First-principles data

* ordered PbTe0.5S0.5 (space group R-3m), +3% biaxial strain in (0001), no Poisson relaxation: PBE0 computed smallest direct gap 1.778 eV
* ordered ZnS0.4Se0.4Te0.2 (space group I-4m2), +2% uniaxial deformation along [001]: PBEsol0 computed smallest direct gap 2.654 eV
* SnPbSSe (space group P3m1): GW (G₀W₀@LDA) computed smallest direct gap 0.915 eV
* ordered In0.5Al0.5As0.5Sb0.5 (space group R3m): PBE0 computed smallest direct gap 1.298 eV
* Ga2AlAs2Sb (space group Cm), +1.5% shear strain between [001] and [010]: HSE06@PBE computed smallest direct gap 0.668 eV
* MgSiO3 (space group R3c), -3% uniaxial strain along [0001]: HSE06@PBE computed smallest direct gap 7.280 eV; vs experiment: unstrained MgSiO3 (enstatite, Pbca): band gap = 8.8 eV (300 K, normal-incidence specular reflectance)
* PbY2ZrO6 (space group R32): DFT-PBE computed smallest direct gap 1.937 eV
* ordered GaP0.4As0.6 (space group Cm), +1.5% uniaxial deformation along [100]: HSE06@PBE computed smallest direct gap 1.674 eV; vs experiment: unstrained GaP0.4As0.6 (alloy, F-43m): band gap = 1.91 eV (300 K)
* matlockite (PbFCl) (space group P4/nmm), -1.5% (001) biaxial strain: HSE06@PBE computed smallest direct gap 4.516 eV; vs experiment: unstrained PbFCl (P4/nmm): band gap = 5.2 eV (single crystal, reflection spectroscopy)
* Sn3SSe5, isolated sheet: DFT-HSE06 computed smallest direct gap 1.456 eV
* cubic perovskite CsGeBr3: DFT-PBE computed smallest direct gap 0.576 eV
* CaAl2ZrO6 (space group R32): HSE06@PBE computed smallest direct gap 5.700 eV
* cubic BaF2 (space group Fm-3m): DFT-HSE06 computed smallest direct gap 8.607 eV; vs experiment: smallest direct gap = 11.0 eV (fluorite, single crystal, Γ15-Γ1 interband transition, above exciton peak, reflection spectra)
* InAlO3 (space group P6_3/mmc): HSE06@PBE computed smallest direct gap 4.081 eV
* ZrO2 (space group Pca2_1): HSE06@PBE computed smallest direct gap 6.060 eV; vs experiment: ZrO2 (monoclinic, P21/c): smallest direct gap = 5.3 eV (electron energy loss spectroscopy)
* ordered InP0.6As0.4 (space group R3m): r2SCAN0+D4 computed smallest direct gap 1.492 eV; vs experiment: InP0.6As0.4 (alloy, F-43m): band gap = 0.93 eV (film, 4 K, photoluminescence)
* HgZnSe2 (space group R3m), +2% biaxial strain in the (0001) plane: SCAN (remark: doubtful: the gap is so narrow that the bands may be crossed or inverted) computed smallest direct gap 0.091 eV
* ScTaO4 (space group P-4m2), with the lattice vectors of YTaO4: DFT-r2SCAN computed smallest direct gap 3.229 eV
* GeO2 (space group P6_422), with the lattice vectors of TiO2: DFT-r2SCAN computed smallest direct gap 2.083 eV; vs experiment: unstrained GeO2 (rutile, P42/mnm): band gap = 4.68 eV
* ordered In0.25Ga0.75S (space group P3m1): PBEsol+D3(BJ) computed smallest direct gap 1.278 eV
* Mo2SSeTe2 (space group P3m1), +1.5% biaxial strain in the (0001) plane, other dimensions held: HSE06@PBE (remark: doubtful: the step to a band edge, which was taken from another method's bands, may not hold here) computed smallest direct gap 0.807 eV
* ordered Ti0.5Zr0.5O2 (space group R-3m), at a pressure of 20 GPa: DFT-r2SCAN computed smallest direct gap 2.337 eV; vs experiment: Ti0.5Zr0.5O2 (alloy, Pbcn) at ambient pressure: band gap = 3.65 eV (diffuse reflectance at room temperature)
* BaFe2TiO6 (space group R3), +2% strain along [0001], no Poisson relaxation: SCAN computed smallest direct gap 1.428 eV
* ordered Ca0.5Sr0.5ZrO3 (space group Cmmm): DFT-PBE computed smallest direct gap 3.357 eV